First-principles data

AlGaY4Sb6 in Pm, monoclinic by PET-OMat-S (machine-learned potential) (remark: without LO-TO splitting) → top optical phonon 302 cm-1
MoWO4 in Cm, monoclinic, at 1.5 GPa by PBE0@PBE → calculated smallest direct gap 2.796 eV
aluminum niobate (AlNbO4) in Pnc2, orthorhombic, -2.25% biaxial strain in the (100) plane by DFT-PBEsol → calculated band gap 3.08 eV
CuZnSi in P-62m, hexagonal by WC → density of states within about 0.2 eV of the Fermi level 0.395 states/eV per atom
WTiTe4 in P-6m2, hexagonal, on the lattice of NbWTe4 by rev-vdW-DF2 → calculated band gap 0.00 eV
AlCuSb2P2 in C2, monoclinic by MACE-MPA-0 (machine-learned potential) → lowest optical phonon at the zone centre (negative if imaginary) 36.34 cm⁻¹
zinc-blende ZnS, +3.6% shear strain between [001] and [110] by Stillinger-Weber (force field) → energy relative to the unstrained cell 1.984 meV/atom, shear stress 0.926 GPa
LiNaH2S2 in Pccm, orthorhombic by DFT-PBE → volume 19.4 Å³/atom
MoNbSe3S in P3m1, trigonal, +3% biaxial strain in the (0001) plane, other dimensions held by r²SCAN+rVV10 (remark: doubtful: it includes the strain energy of another functional's geometry) → energy relative to the unstrained cell 0.841 meV/atom
Al2Nb3TiC2 in P3m1, trigonal, +2.4% biaxial strain in the (0001) plane, other dimensions held by DFT-PBEsol → mean distance to the nearest neighbour 2.351 Å, shortest distance from Nb to its first shell of neighbours 2.179 Å, longest distance from Nb to its first shell of neighbours 2.200 Å
SnGeSe2, 2D sheet, +1% uniaxial strain along a shortest lattice vector by DFT-PBE → lattice constant a 4.149 Å, lattice constant b 4.388 Å, mean distance to the nearest neighbour 2.626 Å, height between the outermost atoms 2.691 Å, shortest distance from Ge to its first shell of neighbours 2.546 Å, longest distance from Ge to its first shell of neighbours 2.700 Å
NiAuO2 in P63/mmc, hexagonal, -1.5% uniaxial strain along [1-100] by DFT (LDA) → calculated band gap 0.00 eV
Ti2GeO6 in C222, orthorhombic by DFT-PBE → volume 19.2 Å³/atom
CoMnLi2P2 in P-4m2, tetragonal, +1% biaxial strain in the (001) plane by PBE+rVV10L → density of states within about 0.2 eV of the Fermi level 0.537 states/eV per atom, energy relative to the unstrained cell 1.454 meV/atom, mean in-plane stress, positive in tension 1.764 GPa
VKTe2 in R3m, rhombohedral by SevenNet-0 (machine-learned potential) → bulk modulus 34 GPa
Ta3LaO9 in C2/m, monoclinic, -1% uniaxial strain along [010] by DFT-PBEsol (remark: doubtful) → hole mass (harmonic mean over directions) 1.613 m_e
Ba in Fm-3m by optB86b-vdW → volume 58.6 Å³/atom; vs experiment: Ba (Im-3m): volume 62.50 Å³/atom (5 K, diffraction)
Mn2ScNaO6 in I-42m, tetragonal by PW91 (remark: not the ground state) → net moment 0.60 μB/atom
Cs2PbSnI6 in P4/mmm by DFT-PBE → hole mass (harmonic mean over directions) 0.069 m_e
Ga2InP3 in Cm, monoclinic, +2.25% uniaxial strain along [100], other dimensions held by PET-MAD-S 1.6 (machine-learned potential) → energy relative to the unstrained cell 4.652 meV/atom, uniaxial stress, positive in tension 2.980 GPa
ZrMnAuIn in P4mm, +3% biaxial strain in the (110) plane, other dimensions held by DFT-PBE → density of states within about 0.2 eV of the Fermi level 0.789 states/eV per atom, mean Fermi velocity 3.394 10⁵ m/s, spin polarisation near the Fermi level -47.77 %, largest spin moment on one atom 3.373 μB, mean in-plane stress, positive in tension 5.137 GPa
magnesium germanium nitride (MgGeN2) in R-3m, rhombohedral by DFT-PBE → hole mass (harmonic mean over directions) 0.701 m_e, shear modulus (Hill average) 144.6 GPa, Young's modulus (Hill average) 340.7 GPa, elastic constant C11 414.6 GPa, elastic constant C12 97.57 GPa
Hf2ScNaO6 in I-42m, tetragonal, at 16 GPa by CHGNet 0.3.0 (machine-learned potential) → volume 11.6 Å³/atom
GeSn2 in I-4m2, tetragonal by DFT (LDA) → calculated band gap 0.00 eV